Calculated properties

compound	space group	system	method	remark	result	measured
CdGeAs2 (cadmium germanium diarsenide)	#38	-	SG4	-	calculated band gap 0.00 eV	CdGeAs2 (I-42d): band gap = 0.57 eV
MgZr4In5	#123	-	DFT (PBEsol)	-	volume 21.4 Å³/atom	-
Pb4ZnSe5	#166	-	HSE06 hybrid DFT	-	volume 27.0 Å³/atom	-
Cu3Au-type VPt3	-	-	DFT (PBEsol)	-	density of states within about 0.2 eV of the Fermi level 1.069 states/eV per atom; mean Fermi velocity 2.501 10⁵ m/s; spin polarisation near the Fermi level 74.00 %; shear modulus (Hill average) 124.0 GPa; Young's modulus (Hill average) 323.1 GPa; elastic constant C11 392.1 GPa	-
C6N12O16	#14	at 3 GPa	HSE06+D3	-	volume 10.5 Å³/atom	C6N12O16 (P21/c) at ambient pressure: volume = 12.14 Å³/atom (298 K, diffraction)
Ba2AgAu4Sb3	#115	-	rSCAN	doubtful: it includes the strain energy of another functional's geometry	formation energy -0.63 eV/atom	-
Ba4Hf3O10	I4/mmm	-1% uniaxial strain along [001]	HSE06 hybrid DFT	-	calculated smallest direct gap 5.263 eV; energy relative to the unstrained cell 1.210 meV/atom; uniaxial stress, positive in tension -2.365 GPa	-
Ru7Mo3	#187	at the lattice parameters of Ru7Co3	r2SCAN meta-GGA	-	density of states within about 0.2 eV of the Fermi level 0.770 states/eV per atom	-